Calculated properties

ordered Ta₁.₅Nb₀.₅O₅ in Pm / DFT (PBEsol) / volume per atom: 17.2 Å³/atom
NbW₃Te₈ in Pm, Nb-site In (In_Nb), 1 in 4 / PBE+D3(BJ) / lattice constant a: 6.372 Å / b-axis lattice constant: 3.510 Å / c-axis lattice parameter: 13.42 Å / average bond length at the dopant site (8 nearest neighbors): 2.963 Å / volume change per atom: 1.299 %
BaPbTi₂O₆ in Imm2, Ti-site Fe (Fe_Ti), 25% Fe / DFT (PBE) / lattice constant a: 5.783 Å / b-axis lattice constant: 7.759 Å / c-axis lattice parameter: 5.892 Å / average bond length at the dopant site (4 nearest neighbors): 1.865 Å / volume change per atom: -0.406 %
gamma-gallium selenide, 2D sheet, 2 layers / r²SCAN+D3(BJ) / E_vac − E_VBM: 5.71 eV; vs lab value: GaSe (P-6m2): ionisation energy = 5.4 eV (ultraviolet photoemission in ultrahigh vacuum)
Sn2NBr in Pmn21 / SCAN (remark: doubtful: it includes the strain energy of another functional's geometry) / enthalpy of formation: -0.18 eV per atom
NbTi₃C₄ in Pmmm / DFT (PBEsol) / lattice constant a: 3.071 Å / b-axis lattice constant: 4.335 Å / c-axis lattice parameter: 6.130 Å
Si₂GeO₆ in C2 / MACE-MPA-0 (machine-learned potential) / enthalpy of formation: -2.57 eV per atom
B₂AlP₂As in P3m1, (112̄0) surface plane, 5.2 Å film / DFT (PBE) / surface energy per unit area: 0.98 J m⁻²